Simulation summary

compound & symmetry & case & method & remark & result & experiment \\
\hline
VCo$_{3}$ & P6$_{3}$/mmc & biaxial ε$_{∥}$ = -3%, (10-10) plane & MACE-MPA-0 (machine-learned potential) & - & total energy per atom referenced to zero strain 29.25 meV per atom; half-trace of the in-plane stress tensor (compression negative) -15.23 GPa & - \\
ZrRuMnAl & F-43m & under uniaxial strain of +1.6% in the [001] direction & DFT-r2SCAN & - & magnetic moment 0.9 Bohr magnetons per atom & - \\
InAl4As4Sb & I-4m2 & at 8 GPa & LAK & - & mean atomic volume 24 Å³ per atom & - \\
HfV2SSe5 & P3m1 & - & DFT-r2SCAN & doubtful: it includes the strain energy of another functional's geometry & formation energy from the elements -1.1 eV/atom & - \\
RaSiCl$_{6}$ & R-3 & - & PET-MAD-S 1.6 (machine-learned potential) & - & Voigt–Reuss–Hill shear modulus 11.40 GPa; E$_{VRH}$ 28.95 GPa; elastic stiffness constant C$_{11}$ 27.05 GPa; elastic stiffness constant C$_{12}$ 7.79 GPa; elastic stiffness constant C$_{13}$ 17.48 GPa; elastic stiffness constant C$_{33}$ 80.94 GPa & - \\
Sc4SbTe3 & Pmm2 & - & MACE-MPA-0 (machine-learned potential) & - & formation energy from the elements -1.1 eV/atom & - \\
TiVNi$_{2}$Si$_{4}$ & P4/mmm & P4/mmm ordering, 33% unlike pairs & MACE-MPA-0 (machine-learned potential) & - & mean atomic volume 12 Å³ per atom & - \\
dicalcium stannate & I4/mmm & under 16 GPa pressure & DFT-r2SCAN & - & mean atomic volume 13 Å³ per atom & Ca2SnO4 (Pbam) at ambient pressure: volume 13.02 Å³/atom (diffraction) \\